Calculated properties

We ran r²SCAN on Mg5PtV12O36 [P-1] and found that its calculated band gap is 1.42 eV. We ran HSE06 on orthorhombic strontium platinum oxide (SrPtO3) [Pnma] and found that its calculated band gap is 3.63 eV. We ran r²SCAN on monoclinic La2O2(SO4) [C2/c] and found that its calculated band gap is 5.29 eV. In experiments on it, the band gap is 5.3 eV (monoclinic). When monoclinic lithium calcium erbium oxide (LiCa3ErO5) [Cc] is calculated with HSE06 (remark: 4f levels left out), the calculated band gap is 5.63 eV. When Ag16Cd8Ge7SeS32 [P1] (no spin) is calculated with r²SCANh, the calculated band gap is 1.64 eV. We ran HSE06+D3 on orthorhombic Li2CdGeS4 [Pmn21] and found that its calculated band gap is 3.63 eV. In experiments on Li2CdGeS4 (Pmn21), the band gap is 3.15 eV. When Cs3YI6 [P21/c] is calculated with PBE0, the calculated band gap is 5.28 eV. When PtSbI [P21/m] is calculated with r²SCAN+rVV10, the calculated band gap is 0.00 eV. We ran r²SCAN on monoclinic MgAl4GeN6 [P21] and found that its calculated band gap is 4.12 eV. When orthorhombic barium copper tin sulfide (BaCu2SnS4) [I222] is calculated with an optimally tuned hybrid with spin-orbit coupling, the calculated band gap is 2.40 eV. When BaCu2SnS4 (phase not stated) is measured, the band gap is 2.0 eV (approximate experimental value). When triclinic TcB6O12 [P-1] is calculated with HSE06, the calculated band gap is 1.56 eV. We ran HSE06 on monoclinic B3ON2F [Cc] and found that its calculated band gap is 6.16 eV. We ran G0W0 with spin-orbit coupling on MgZn3Te4 [P-43m] and found that its calculated band gap is 2.43 eV. As measured, MgZn3Te4 (alloy, F-43m) has a band gap of 2.4 eV (UV-vis-NIR transmittance). When Li3CuGa2Al2Ge8N16 [P1] is calculated with DD-r²SCANH with spin-orbit coupling, the calculated band gap is 3.19 eV. We ran DD-r²SCANH with spin-orbit coupling on orthorhombic thallium titanium oxide (Tl2TiO3) [Pnma] and found that its calculated band gap is 3.32 eV. We ran HSE06 on monoclinic PtCOI2 [C2/c] and found that its calculated band gap is 2.53 eV. When monoclinic silver zirconium oxide (Ag2ZrO3) [C2/m] is calculated with HSE06, the calculated band gap is 2.78 eV. When triclinic PbMg15Sb8N24 [P1] is calculated with r²SCANh, the calculated band gap is 1.40 eV. When monoclinic CsAsSe2 [C2/c] is calculated with HSE06, the calculated band gap is 2.56 eV. We ran DD-r²SCANH with spin-orbit coupling on β-TaON [P21/c] and found that its calculated band gap is 3.23 eV. Experimentally, it has a band gap of 2.5 eV (approximate value). When LiTl4F5 [I4/m] is calculated with HSE06, the calculated band gap is 3.26 eV. When tetragonal Cd2NF [I-42d] is calculated with HSE06+D3, the calculated band gap is 0.83 eV. Experimentally, Cd2NF (alloy, Fm-3m) has an optical gap of 2.48 eV (298 K, UV-vis diffuse reflectance). When monoclinic RbAu(OH)4 [C2/m] is calculated with HSE06, the calculated band gap is 4.13 eV. We ran HSE06 on triclinic Pb7GdTh8SeCl47 [P1] and found that its calculated band gap is 4.31 eV.